Computed values

NaAsSeTe [R3m] / DFT (PBEsol) / bulk elastic modulus: 39 GPa
δ1-MoN / DFT (PBE) / bulk elastic modulus: 348 GPa [observed: MoN (P63mc): bulk modulus = 360 GPa (polycrystal, ultrasonic velocities)]
LiAlPtSn [F-43m] / DFT-LDA / bulk elastic modulus: 114 GPa
YInGa4N6 [Cm] / PET-MAD-S 1.6+D3(BJ) (machine-learned potential) / bulk elastic modulus: 169 GPa
ordered Cu2Sn0.5Si0.5O4 [C2/m] / SevenNet-0 (machine-learned potential) / bulk elastic modulus: 135 GPa
ordered InSb0.5As0.5 [P-4m2] / DFT (PBEsol) / bulk elastic modulus: 48 GPa
rhombohedral NaNbO3 [R3c] / MACE-MPA-0 (machine-learned potential) / bulk elastic modulus: 97 GPa [observed: NaNbO3 (Pbcm): bulk modulus = 157.5 GPa (298 K)]
TaZrTi2N4 [C2/m] / SevenNet-l3i5 (machine-learned potential) / bulk elastic modulus: 271 GPa
MgZn2SSe2 [P-3m1] / DFT (PBE) / bulk elastic modulus: 71 GPa
ordered Ba0.5Sr0.5FCl [R-3m] / PET-MAD-S 1.6 (machine-learned potential) / bulk elastic modulus: 30 GPa
Al4HfZrC5 [R3m] / PET-MAD-S 1.6 (machine-learned potential) / bulk elastic modulus: 177 GPa
Sc4Al3N7 [Cm] / PET-OMat-S (machine-learned potential) / bulk elastic modulus: 206 GPa
VMoZn6 [P4/mmm] / PET-MAD-S 1.6 (machine-learned potential) / bulk elastic modulus: 134 GPa
Cu [Fm-3m] / DFT (PBE) / bulk elastic modulus: 138 GPa [observed: bulk modulus = 140 GPa (cold-drawn)]
ordered Ge0.25Si0.75 [P-4m2] / vdW-DF-cx / bulk elastic modulus: 82 GPa
Co3PdSi8 [Cmmm] / SevenNet-l3i5 (machine-learned potential) / bulk elastic modulus: 151 GPa